DFT results

| crystal | space group | system | theory | cell volume per atom [A^3/atom] | experiment |
|---|---|---|---|---|---|
| Tb2Co2NiSi4 | Cmce | - | PBE | 15.0 | - |
| AgAlOSe | Pmm2, No. 25 | under 2 GPa | PBE+D3(BJ) | 20.6 | - |
| F18Li6Mn2V | P321, No. 150 | - | PBE+U | 11.0 | - |
| CsCl-type RbI | Pm-3m | - | LDA | 38.3 | RbI (Fm-3m): volume = 49.47 Å³/atom (diffraction) |
| AlAsBSb | R3m, No. 160 | under 1 GPa | PET-OMat-S (machine-learned potential) | 19.7 | - |
| SeTeW | P-6m2, No. 187 | +1.5% (0001) biaxial strain | MACE-MPA-0+D3(BJ) (machine-learned potential) | 22.8 | - |
| BaO2SeSn | P4/mmm, No. 123 | - | PBEsol | 19.1 | - |
| Mg4N4Zr | P-43m, No. 215 | - | PBE | 13.4 | - |
| MoN | P63/mmc | -1.5% uniaxial strain along [0001] | PBE | 10.0 | unstrained MoN (P63mc): volume = 10.01 Å³/atom (diffraction) |
| Mg2ZnS2Se | Cm | - | LDA | 21.9 | - |
| CdMn2Se4Zn | Pm, No. 6 | -1.5% (100) biaxial strain | MACE-MPA-0 (machine-learned potential) | 26.1 | - |
| O6RuSr2Zr | I4/m, No. 87 | - | MACE-MPA-0 (machine-learned potential) | 13.5 | - |
| diamond cubic Si | Fd-3m | - | CHGNet 0.3.0 (machine-learned potential) | 20.4 | volume = 20.02 Å³/atom (298 K, diffraction) |
| Mg3SnO4 | Pm-3m | - | PBE | 12.0 | - |
| tetragonal Bi2Pd | - | - | optB88-vdW | 26.7 | volume = 24.46 Å³/atom (diffraction) |
| magnesium germanium nitride | P3m1, No. 156 | +2% (0001) biaxial strain | PET-OMAD-S (machine-learned potential) | 12.3 | - |